DFT results

With rVV10, we obtain for Pt3SnS4Se4 (space group #10) a lowest optical phonon frequency at Γ (imaginary shown as negative) of 29.70 cm^-1.
With PET-OMat-S (machine-learned potential), we obtain for ordered Cd0.5Zn0.5O (space group #26) (+2.25% biaxial strain in the (010) plane, other dimensions held) a lowest optical phonon frequency at Γ (imaginary shown as negative) of 61.14 cm^-1.
With SevenNet-0 (machine-learned potential), we obtain for ordered Mg0.5Zn0.5GeO3 (space group #146) a lowest optical phonon frequency at Γ (imaginary shown as negative) of 120.7 cm^-1.
With CHGNet 0.3.0 (machine-learned potential), we obtain for FePt (space group #123) (on the lattice of NiFe) a lowest optical phonon frequency at Γ (imaginary shown as negative) of 204.1 cm^-1.
With LDA, we obtain for trigonal Te (space group #152) (-3% biaxial strain in the (0001) plane) a lowest optical phonon frequency at Γ (imaginary shown as negative) of 75.37 cm^-1.
Calculations on chalcopyrite ZnGeSb2 (space group I-42d) with PET-OMAD-S (machine-learned potential) yield a lowest optical phonon frequency at Γ (imaginary shown as negative) of 50.40 cm^-1.
Calculations on ordered Ta0.5Nb0.5P (space group #187) (at 8 GPa) with PET-OMAD-S (machine-learned potential) yield a lowest optical phonon frequency at Γ (imaginary shown as negative) of 185.2 cm^-1.
Calculations on Cr3PO7 (space group #160) with PET-OMat-S (machine-learned potential) yield a lowest optical phonon frequency at Γ (imaginary shown as negative) of -191.9 cm^-1.
Calculations on wurtzite SiC (+1% uniaxial strain along [0001]) with PBE yield a lowest optical phonon frequency at Γ (imaginary shown as negative) of 257.4 cm^-1 and a one-third of the trace of the high-frequency dielectric tensor of 7.114. In experiments on unstrained SiC (P63mc), the electronic permittivity is 6.84 (along c, long-wavelength limit of Cauchy fit to measured indices).
Calculations on CoTi2TaSi4 (space group #47) with PET-OMat-S (machine-learned potential) yield a lowest optical phonon frequency at Γ (imaginary shown as negative) of -173.9 cm^-1.
Calculations on a 2D slab of FeBr2 with PET-OMat-S (machine-learned potential) yield a lowest optical phonon frequency at Γ (imaginary shown as negative) of 87.30 cm^-1.
Calculations on HfZr2S6 (space group #164) with PBE yield a lowest optical phonon frequency at Γ (imaginary shown as negative) of 50.42 cm^-1.